Formula; Symmetry; Case; Theory; Remark; Result; observed
BaCaTi2O6; #8; -; LDA; -; "lattice constant a 5.544 Å; lattice constant b 5.505 Å; lattice constant c 7.723 Å; density 5.201 g/cm³; mean distance to the nearest neighbour 2.018 Å; mean distance from Ca to its 12 nearest neighbours 2.716 Å"; -
Bi3SbSeTe5; #8; -; PBE; -; "lattice constant a 21.50 Å; lattice constant b 4.368 Å; lattice constant c 7.575 Å; density 6.885 g/cm³; mean distance to the nearest neighbour 3.039 Å; β of the conventional cell 96.43 °"; -
ZrAlC2; #123; -; PBEsol; -; "lattice constant a 3.225 Å; lattice constant c 4.426 Å; density 5.132 g/cm³; mean distance to the nearest neighbour 2.213 Å; shortest distance between two atoms 2.213 Å"; -
Lu2PtCoSb2; #160; -; PBEsol; -; "lattice constant a 4.462 Å; lattice constant c 21.86 Å; density 11.21 g/cm³; mean distance to the nearest neighbour 2.668 Å; mean distance from Co to its 8 nearest neighbours 2.683 Å"; -
Al8As7Sb; #5; Sn on the As site (site 1 of 4), 7.14% Sn; r2SCAN; -; "lattice constant a 12.93 Å; lattice constant b 5.817 Å; lattice constant c 11.51 Å; mean distance from the doped site to its 4 nearest neighbours 2.632 Å; change in volume per atom 1.797 %"; -
Ti; #63; -; PBE; -; "lattice constant a 2.931 Å; lattice constant b 5.083 Å; lattice constant c 4.643 Å; density 4.596 g/cm³; mean distance to the nearest neighbour 2.873 Å; mean distance from Ti to its 12 nearest neighbours 2.903 Å"; Ti (P63/mmc): density 4.5 g/cm³ (wire)
B6P; #166; -; PBE; -; "lattice constant a 5.993 Å; lattice constant c 11.85 Å"; a = 5.984, c = 11.85 Å (rhombohedral)
In2AsP; #115; Sb on the As site, 1 in 8; PBE; -; "lattice constant a 4.311 Å; lattice constant c 6.112 Å; mean distance from the doped site to its 4 nearest neighbours 2.799 Å; change in volume per atom 1.363 %"; -
SnSi4Ge5; Cm; -; PBE; -; "lattice constant a 13.41 Å; lattice constant b 4.045 Å; lattice constant c 9.914 Å"; -
YSc2N3; #71; -; PBE; -; "lattice constant a 3.280 Å; lattice constant b 4.673 Å; lattice constant c 9.865 Å; density 4.851 g/cm³; mean distance to the nearest neighbour 2.276 Å; shortest distance between two atoms 2.246 Å"; -
AgCuIn4; #97; Mg on the Ag site, 25% Mg; r2SCAN; doubtful: differences from other cells or methods may come from unequal k-meshes, smearings or other settings; "lattice constant a 6.834 Å; lattice constant c 5.445 Å"; -
LiNbO3; #160; -; PBEsol; -; "lattice constant a 5.507 Å; lattice constant c 7.016 Å; density 3.997 g/cm³; mean distance to the nearest neighbour 1.898 Å; mean distance from Li to its 3 nearest neighbours 2.018 Å"; LiNbO3 (R3c): density 4.7 g/cm³ (single crystal, Li-deficient)
SnGe3; #156; In on the Sn site (site 2 of 2), 25% In; PBEsol; -; "lattice constant a 4.139 Å; lattice constant c 13.82 Å; mean distance from the doped site to its 4 nearest neighbours 2.632 Å; change in volume per atom -0.300 %"; -
In3Ga2Al2As7; #160; Te on the As site (site 3 of 7), 4.76% Te; PBEsol; -; "lattice constant a 4.172 Å; lattice constant c 71.18 Å; mean distance from the doped site to its 4 nearest neighbours 2.777 Å; change in volume per atom 1.714 %"; -
MgNiTe4; #14; -; PBEsol; -; "lattice constant a 6.669 Å; lattice constant b 6.656 Å; lattice constant c 6.690 Å; density 6.637 g/cm³; mean distance to the nearest neighbour 2.630 Å; β of the conventional cell 90.68 °"; -
WSiC2; #186; -; PBE; -; "lattice constant a 3.107 Å; lattice constant c 11.28 Å; density 8.308 g/cm³; mean distance to the nearest neighbour 1.943 Å; shortest distance between two atoms 1.882 Å"; -
InS; #58; -; PBE; -; "lattice constant a 4.824 Å; lattice constant b 10.69 Å; lattice constant c 3.990 Å; density 4.743 g/cm³; mean distance to the nearest neighbour 2.540 Å; shortest distance between two atoms 2.540 Å"; a = 4.451, b = 10.65, c = 3.946 Å (orthorhombic, single crystal, 275 K, single-crystal X-ray diffraction, on the paper's own axes), density 5.18 g/cm³
ZnAl; #166; Pb on the Al site, 1 in 16; PBE; -; "lattice constant a 2.962 Å; lattice constant c 13.12 Å; mean distance from the doped site to its 12 nearest neighbours 3.042 Å; change in volume per atom 4.546 %"; -
NaCuSe; #129; -; PBEsol; -; "lattice constant a 4.027 Å; lattice constant c 6.813 Å"; a = 4.1, c = 6.82 Å (diffraction)
Hg3AsSe4I; #186; S on the Se site (next to 1 As and 2 Hg), 1 in 16; PBE+D3(BJ); -; "lattice constant a 7.779 Å; lattice constant c 9.771 Å; mean distance from the doped site to its 3 nearest neighbours 2.505 Å; change in volume per atom -0.416 %"; -
Ta4NbC5; #12; -; PBEsol; -; "lattice constant a 10.43 Å; lattice constant b 3.140 Å; lattice constant c 7.699 Å"; -
VPtS4; #164; Sb on the Pt site, 1 in 4; r2SCAN+rVV10; -; "lattice constant a 3.463 Å; lattice constant c 10.78 Å; mean distance from the doped site to its 6 nearest neighbours 2.498 Å; change in volume per atom 1.077 %"; -
HfZrSe2Te2; #6; -; PBE+D3(BJ); -; "lattice constant a 6.359 Å; lattice constant b 3.795 Å; lattice constant c 6.585 Å; density 7.136 g/cm³; mean distance to the nearest neighbour 2.734 Å; β of the conventional cell 90.06 °"; -
TiSnS4; #10; -; PBE+D3(BJ); -; "lattice constant a 5.576 Å; lattice constant b 3.524 Å; lattice constant c 6.252 Å"; -